HSE gives trigonal NaCaLaBr₆ in P3 (-1.5% biaxial strain in the (11-20) plane) a computed smallest direct gap of 4.946 eV. r²SCAN gives Ta2Mo3N5 in P-6m2 a resistivity from phonons at 300 K (in the basal plane) of 57.00 μΩ cm, a resistivity from phonons at 300 K (along c) of 57.18 μΩ cm, an electron-phonon coupling constant λ of 1.276 and an electrons' mean free path at 300 K of 2.283 nm. PBEsol+D3 gives trigonal RbTlS in P3m1 a formation energy of -0.9 eV per atom. rMS-RPBEl predicts that In3GaP3As in Pm (at 2 GPa) has a volume of 25 Å³ per atom. GGA-PBEsol predicts that Cu3Au-type VIr₃ (remark: without LO-TO splitting) has a highest zone-center phonon frequency of 185 cm⁻¹. PET-MAD-S 1.6 (machine-learned potential) gives Pd7Zn in Fm-3m a volume of 15 Å³ per atom. HSE predicts that CaNiC2 in Amm2 (remark: doubtful) has a computed smallest direct gap of 0.805 eV. r²SCAN gives gamma''-NbNi₃ in I4/mmm a volume of 12 Å³ per atom. In the lab, it shows a volume of 12.14 Å³/atom (diffraction). HSE predicts that tetragonal SrLa₂S₂F₄ in I4/mmm (-0.5% biaxial strain in the (001) plane) has a computed band gap of 2.7 eV. HSE gives monoclinic ZrPt₂SSe₅ in Cm a mean electron effective mass of 0.59 electron masses. MS-PBEl predicts that Ti2HfSb in P4/mmm (on the lattice of Ti2NbSb) has a density of states within about 0.2 eV of the Fermi level of 1.092 states/eV per atom and a mean Fermi velocity of 2.530 10⁵ m/s. GGA-PBEsol predicts that tetragonal CsLiCdSe₂ in I4̄m2 has a bulk modulus of 25 GPa. HISS predicts that BaCa2Bi2 in P-3m1 has a computed band gap of 1.8 eV. r²SCAN gives tetragonal Hg₄Cu in I4/mmm a density of 13.23 g/cm³, a mean distance to the nearest neighbour of 2.900 Å, a lattice constant a of 3.082 Å, a lattice constant c of 22.88 Å and a mean distance from the Hg site to its 12 nearest neighbours of 3.212 Å. PET-MAD-S 1.6 (machine-learned potential) predicts that tetragonal Sr₃Al₂O₆ in I4/mmm (at 6 GPa) has a volume of 12 Å³ per atom. PBEsol+D3(BJ) gives rhombohedral K₃Ag₃P₂ in R3̄m a hole mass (harmonic mean over directions) of 0.404 m_e.